Calculated properties

With rev-vdW-DF2, we obtain for As<sub>4</sub>TeS<sub>5</sub> [Cm] a volume per atom of 22.5 Å^3/atom.

With r2SCAN, we obtain for AcCuOS [P4/nmm] a volume per atom of 18.2 Å^3/atom.

Calculations on TaNb3S8 [Immm] with HISS (remark: doubtful: the cells may differ in a second way, such as a distortion that only some of them made, so their differences needn't come from the stated change) yield a volume per atom of 20.2 Å^3/atom.

With r2SCAN, we obtain for Ni2V2O7 [C2/m] a volume per atom of 11.7 Å^3/atom. In the lab, Ni2V2O7 (P21/c) shows a volume of 11.33 Å³/atom (diffraction).

Calculations on Ba<sub>3</sub>Sr<sub>3</sub>La<sub>2</sub>In<sub>8</sub> [I4/mmm] with SevenNet-0 (machine-learned potential) yield a volume per atom of 34.8 Å^3/atom.

With MS2, we obtain for alpha-W a volume per atom of 15.6 Å^3/atom. In the lab, it shows a volume of 15.85 Å³/atom (298 K, diffraction).

With PBEsol, we obtain for LiLa2AuO2Se2 [P-4m2] a volume per atom of 18.6 Å^3/atom.

Calculations on Al<sub>4</sub>As<sub>3</sub>P [Pm-3m] with r2SCAN yield a volume per atom of 17.6 Å^3/atom.

Calculations on Cu<sub>2</sub>CdSiSSe<sub>3</sub> [Cm] with r2SCAN yield a volume per atom of 21.5 Å^3/atom.

With HSE06, we obtain for Cs<sub>3</sub>Au<sub>2</sub>I [C2/c] a volume per atom of 54.9 Å^3/atom.

With PBEsol, we obtain for Au8SiGeO8 [P-4] a volume per atom of 15.3 Å^3/atom.

Calculations on Ta<sub>4</sub>Nb<sub>2</sub>MoWCo<sub>4</sub> [Amm2] with HSE06 yield a volume per atom of 14.8 Å^3/atom.

With r2SCAN, we obtain for In<sub>2</sub>GeO [Fdd2] a volume per atom of 21.8 Å^3/atom.

With HSE06, we obtain for Pb<sub>4</sub>Se<sub>3</sub>Te [Fmmm] a volume per atom of 30.7 Å^3/atom.

With OFR2, we obtain for LaBiPbSnO<sub>6</sub> [R3] a volume per atom of 15.4 Å^3/atom.

Calculations on HfNbMnCo [F-43m] with PBEsol yield a volume per atom of 14.5 Å^3/atom.

With PBEsol, we obtain for NbWCo<sub>3</sub>Ni<sub>3</sub> [Amm2] a volume per atom of 11.5 Å^3/atom.

Calculations on RhNiCu<sub>2</sub> [I-4m2] with r2SCAN yield a volume per atom of 11.9 Å^3/atom.

With PBEsol, we obtain for NaAuC2 [P4/mmm] a volume per atom of 17.9 Å^3/atom.

Calculations on ScAu<sub>2</sub>Si [Cmcm] with r2SCAN yield a volume per atom of 17.5 Å^3/atom.

With r2SCAN, we obtain for InAuAs<sub>2</sub> [P-1] a volume per atom of 22.4 Å^3/atom.

Calculations on Hf<sub>2</sub>S [P-3m1] with HSE06 yield a volume per atom of 19.3 Å^3/atom.

Calculations on Ba<sub>2</sub>Hf<sub>3</sub>O<sub>8</sub> [C2/m] with PBEsol yield a volume per atom of 16.0 Å^3/atom.

Calculations on CuAl<sub>8</sub> [I4/mmm] with PBEsol yield a volume per atom of 15.5 Å^3/atom.